intermetallic Pt₃In₇ (Im-3m, No. 229) / r2SCAN / density ρ 10.74 g/cm³ / energy relative to the most stable decomposition products 13 meV atom⁻¹ / atomisation energy per atom 3.91 eV/atom / density of states at the Fermi level 0.19 per eV per atom
La₅Pb₂Sb (lanthanum lead antimonide) (Pbam, No. 55) / r2SCAN+rVV10 / modulus of rigidity 23 GPa / elastic modulus (E) 60 GPa
Sr₇CuZr₈(BO₃)₁₆ (P1, No. 1) / r2SCAN0 (remark: the magnetic order is undecided) / maximum local moment m_max 0.84 Bohr magnetons / volume magnetization μ_0M 0.01 T
C15 CaNi₂(1 0 0) surface (Fd-3m, No. 227) / r2SCAN / E_surf 1.26 J m⁻²
ordered Sr₀.₂₅Ca₀.₇₅Ag (Pmm2, No. 25) / r2SCAN / density ρ 4.74 g/cm³ / energy relative to the most stable decomposition products 9 meV atom⁻¹ / atomisation energy per atom 2.73 eV/atom / density of states at the Fermi level 0.61 per eV per atom
In₂SnSe₄ (indium tin selenide) (Pnma, No. 62) / r2SCAN+rVV10 / V/N 25.2 A^3/atom
CdBeSe2 (I-42d) / the study of doping limits (r2SCAN, against HSE06's band edges) / p-type Fermi-level pinning energy above the valence-band maximum -0.38 eV / n-type doping limit below the conduction band minimum 0.182 eV
Al2HfO5 (Cmcm), Ni on Al's site / r2SCAN, against HSE06's band edges / donor depth below E_c 4.84 eV / acceptor CTL w.r.t. VBM 2.32 eV / trap depth of the deepest defect level, relative to the nearest band edge 2.32 eV
YAuTe₂ (yttrium gold telluride) (Cm, No. 8) / r2SCAN / formation energy -1.05 eV/atom
intermetallic Ba₂AgAl₇ (P4mm, No. 99) / r2SCAN / transport spin polarisation P_t (negative for minority spin) 0.00 % / lowest Drude plasma frequency in any crystal direction 2.92 eV / plasma frequency maximized over polarization directions 4.11 eV / ρλ product 22.7 10⁻¹⁶ Ω m² / (ρλ)_min (best transport axis) 19.3 10⁻¹⁶ Ω m² / resistivity × electron MFP, worst axis 35.1 10⁻¹⁶ Ω m²
Zn₃Ga₂Se₆ (zinc gallium selenide) (C2, No. 5), (1 0 -2) face / r2SCAN / ionisation energy 5.87 eV
intermetallic Zr₃In₂Al (P4/mmm, No. 123) / r2SCAN+rVV10 / density ρ 7.05 g/cm³ / energy relative to the most stable decomposition products 19 meV atom⁻¹ / atomisation energy per atom 4.96 eV/atom / density of states at the Fermi level 0.61 per eV per atom
Sr₂VN₃ (strontium vanadium nitride) (C2/c, No. 15) / r2SCAN / net magnetization 0.00 μB/atom
CeHCl₂ (P6₃/mmc, No. 194) / HSE06 / computed minimum vertical gap between the valence and conduction bands 4.27 eV
Mg₇CdAl₁₆Ge₈N₃₂ (I-42m, No. 121) / r2SCANh / V/N 11.0 A^3/atom
BiAlSe₃ (bismuth aluminum selenide) (Cmc2₁, No. 36) / r2SCAN+rVV10 / density ρ 5.54 g/cm³ / energy relative to the most stable decomposition products 23 meV atom⁻¹ / atomisation energy per atom 3.57 eV/atom
SrCu₉Si₂ (strontium copper silicide) (I4₁/amd, No. 141), (1 0 0) face / r2SCAN / E_surf 1.37 J m⁻²
Li₂In₂GeSe₆ (Cc, No. 9) / r2SCAN+rVV10 / computed band gap 1.63 eV [measured: band gap 2.3 eV (powder)]
Ba₂MnO₄ (barium manganese oxide) (I4/mmm, No. 139) / r2SCAN+U / V/N 14.6 A^3/atom
TiGeO₃ (R-3, No. 148), scheme: MBD-FI, parts: layers / HSE06 without dispersion (on r2SCAN+U+rVV10's structures) / HSE06 exfoliation energy without dispersion correction -2.1 meV/Å^2
intermetallic Y₂MgIr₂ (P4/mbm, No. 127) / r2SCAN / compression modulus 104 GPa
ordered Sb₂Se₁.₅S₁.₅ (Pmc2₁, No. 26) / HSE06 / computed minimum vertical gap between the valence and conduction bands 1.60 eV [measured: Sb2Se1.5S1.5 (alloy, Pnma): band gap 1.33 eV (nanostructure, optical absorption)]
intermetallic CeIrZn₂(1 0 0) surface (Cmcm, No. 63) / r2SCAN / E_vac − E_F 3.52 eV
intermetallic W₅Mo₄(3 0 1) surface (I4/mmm, No. 139) / r2SCAN / E_vac − E_F 4.69 eV
Rh₁₆W₇O₄₂(SO₆) (Fmmm, No. 69), (1 1 1) face / r2SCAN / E_surf 1.47 J m⁻²
Bi12GaO20 (I23), (110) surface / r2SCAN / r2SCAN-calculated energy of nondissociative adsorption of H₂O -0.71 eV
Sc₂ZrN₂ (scandium zirconium nitride) (Immm, No. 71) / r2SCAN+rVV10 / elongation ratio of the Wulff shape 1.08 / flatness of the equilibrium crystal habit 1.032 / surface area fraction of the dominant form on the equilibrium crystal shape 61 % / Wulff-averaged surface energy 1.73 J m⁻² / E_f of a 5 nm nanoparticle -1.527 eV/atom / equilibrium morphology sphericity 0.84
Cu3Nb2O8 (P-1) / r2SCAN+rVV10 / formation energy -1.92 eV/atom
Sc₅Ga₂Sb (scandium gallium antimonide) (I4/mcm, No. 140) / r2SCAN+rVV10 / maximum local moment m_max 0.30 Bohr magnetons / volume magnetization μ_0M 0.14 T / magnitude of the spin polarisation P at the Fermi energy 69 % / energy advantage of parallel spin alignment over the best alternative arrangement 9 meV per magnetic atom
Ga₅As₃Te₃ (Pmm2, No. 25) / HSE06 / computed minimum vertical gap between the valence and conduction bands 0.43 eV / computed E_g (with SOC) 0.38 eV
CaGe₃S₄ (Pm, No. 6) / r2SCAN+rVV10 / V/N 20.6 A^3/atom
intermetallic Y₂Ir (Pnma, No. 62) / r2SCAN / computed band gap 0.00 eV